Simulation summary

With r2SCAN, we obtain for HfWB4 (Immm, no. 71) a volume of 9 Å³/atom.
With r2SCAN, we obtain for V11Al5 (Pm-3m, no. 221) a volume of 14 Å³/atom.
Calculations on LaIrTe (Pnma, no. 62) (no spin) with r2SCAN yield a volume of 25 Å³/atom.
Calculations on Ba2MgOsO6 (Fm-3m, no. 225) with r2SCAN yield a volume of 13 Å³/atom.
Calculations on LiBS2O8 (C2, no. 5) with PBE yield a volume of 12 Å³/atom.
With r²SCAN+U, we obtain for NiS2O7 (C2) a volume of 12 Å³/atom.
Calculations on Pt2TeCl2 (Imm2, no. 44) with rev-vdW-DF2 yield a volume of 23 Å³/atom.
Calculations on LiCaInF6 (P-31c, no. 163) with r2SCAN yield a volume of 13 Å³/atom.
Calculations on SrCu2Si2 (I4/mmm, no. 139) with r2SCAN yield a volume of 17 Å³/atom. Experiment gives SrCu2Si2 (I4/mmm) a volume of 17.64 Å³/atom (diffraction).
With r2SCAN, we obtain for RbAuC2 (P4/mmm, no. 123) a volume of 26 Å³/atom.
With HSEsol, we obtain for Ca2AsCl (R-3m, no. 166) a volume of 26 Å³/atom.
With r2SCAN, we obtain for U2HfB4 (Immm, no. 71) (no spin) a volume of 12 Å³/atom.